First-principles data

HfMoCN in P3m1, No. 156, biaxially strained by -2.4% in the (0001) plane; r²SCAN; (0001) out-of-plane strain: 2.174 %
GaAl2B3N6 in P3m1, +4.5% shear strain between [11-20] and [1-100]; GW (G0W0 from PBE); calculated minimum direct band gap: 5.073 eV
TaMo<sub>3</sub>S<sub>8</sub> in P-6m2, No. 187; PBE+D3(BJ); cell parameter a: 3.189 Å; c: 24.02 Å; mass per unit volume: 5.694 g cm⁻³; average nearest-neighbour interatomic distance: 2.417 Å; minimum first-shell distance around Mo: 2.407 Å; maximum distance from Mo to its first-shell neighbors: 2.408 Å
Fe<sub>3</sub>Rh in R-3m, No. 166; GGA-PBEsol (remark: doubtful: it includes the strain energy of another functional's geometry); enthalpy of formation: 0.08 eV per atom
TaCuCoAl in P4mm; GGA-PBEsol; density of states within about 0.2 eV of the Fermi energy: 0.624 states/eV per atom; G<sub>Hill</sub>: 85.11 GPa; Young's modulus (Voigt–Reuss–Hill average): 221.8 GPa; C<sub>11</sub>: 263.9 GPa; C<sub>12</sub>: 153.5 GPa; C<sub>13</sub>: 149.0 GPa
HfZrGe2 in P4/mmm; DFT-LDA; density of states within about 0.2 eV of the Fermi energy: 0.232 states/eV per atom; mean Fermi speed: 4.227 10⁵ m/s
Mo3Cr3Si2 in R32, +1.5% uniaxial strain along [0001]; r²SCAN; cell volume per atom: 13.1 Å³/atom
InGa<sub>2</sub>SbBi<sub>2</sub> in P3m1, No. 156; PET-OMAD-S (machine-learned potential); C<sub>44</sub>: 15.11 GPa; VRH Poisson's ratio: 0.308; polycrystalline longitudinal elastic wave velocity v<sub>l</sub>: 3.086 km/s; polycrystalline shear wave velocity: 1.626 km/s; Debye characteristic temperature from elastic data: 169.4 K
CdGeNSb in P3m1; GGA-PBE; lowest q = 0 optical phonon frequency ν<sub>opt</sub> (minus sign if imaginary): 57.46 1/cm
CoPdNi<sub>2</sub> in I4/mmm, No. 139; WC; magnetic moment: 0.87 μB per atom
CoNiCu<sub>2</sub> in P3m1, No. 156; GGA-PBE; cell volume per atom: 11.4 Å³/atom
rock salt PbSe in Fm-3m, No. 225; rSCAN; polycrystalline longitudinal elastic wave velocity v<sub>l</sub>: 3.361 km/s; polycrystalline shear wave velocity: 1.919 km/s; Debye characteristic temperature from elastic data: 205.6 K [lab value: longitudinal speed of sound = 3200 m/s (300 K, ultrasonic pulse-echo), transverse speed of sound = 1760 m/s (NaCl type), Debye temperature = 138 K (cubic, single crystal)]
GaS, nanosheet; GGA-PBE; mean 2D Young's modulus: 78.10 N/m
MnIrSi in Pnma, No. 62, constrained to the MnCoSi lattice; GGA-PBEsol; density of states within about 0.4 eV of the Fermi energy: 0.713 states/eV per atom; DOS spin polarization near E<sub>F</sub>: -10.71 %; highest spin moment of any atom: 2.214 μ_B
WHf2SiO8 in P3m1; optB88-vdW; cell volume per atom: 25.5 Å³/atom
W<sub>2</sub>MoS<sub>6</sub> in P3m1, No. 156, (0001) biaxial strain, ε<sub>∥</sub> = +3%, ε<sub>⊥</sub> = 0; r²SCAN+D3(BJ); lowest q = 0 optical phonon frequency ν<sub>opt</sub> (minus sign if imaginary): 19.73 1/cm
Ti<sub>2</sub>VTa<sub>2</sub>C<sub>5</sub> in R-3m, No. 166, biaxially strained by +1.5% in the (0001) plane; SCAN (remark: doubtful: the k-mesh, or the interpolation on it, may be too coarse); density of states within about 0.2 eV of the Fermi energy: 0.349 states/eV per atom
ordered In<sub>0.5</sub>Ga<sub>0.5</sub>P in Cm, No. 8, biaxially strained by -1% in the (001) plane; GGA-PBE; calculated band-gap energy: 1.18 eV [lab value: unstrained In0.5Ga0.5P (phase not stated): band gap = 1.8 eV]
Ge2BiSb3S8 in R3m; TPSS (remark: doubtful: it includes the strain energy of another functional's geometry); enthalpy of formation: -0.22 eV per atom
Pb<sub>2</sub>SbNbO<sub>6</sub> in Amm2, No. 38; HSE06@PBE; calculated band-gap energy: 2.28 eV
monoclinic BaBiO<sub>3</sub> in C2/m, No. 12, biaxially strained by -2.4% in the (010) plane; r²SCAN; cell volume per atom: 16.1 Å³/atom [lab value: unstrained BaBiO3 (C2/m): volume = 16.42 Å³/atom (diffraction)]
Y<sub>2</sub>STe<sub>2</sub> in P-6m2, No. 187; r²SCAN; directionally averaged hole effective mass (harmonic mean): 0.269 mₑ
SnSi<sub>5</sub>Ge<sub>6</sub> in Cm, No. 8, -2.4% axial strain in the [100] direction; GGA-PBE; strain energy: 6.043 meV per atom; tension-positive uniaxial stress: -3.417 GPa
Sn<sub>2</sub>C<sub>3</sub> in R3m, No. 160; PET-MAD-S 1.6 (machine-learned potential); enthalpy of formation: 1.35 eV per atom